{"compound": "RuAl12 (001) surface", "space_group": "Im-3", "system": "7.5 Å film", "method": "PET-OMat-S (machine-learned potential)", "specific surface energy [J m⁻²]": 1.0}
{"compound": "Hf3N4", "space_group": "C2/m", "method": "HSE06 hybrid DFT", "volume per atom [Å3/atom]": 13, "lab value": "Hf3N4 (I-43d): volume = 10.75 Å³/atom (diffraction)"}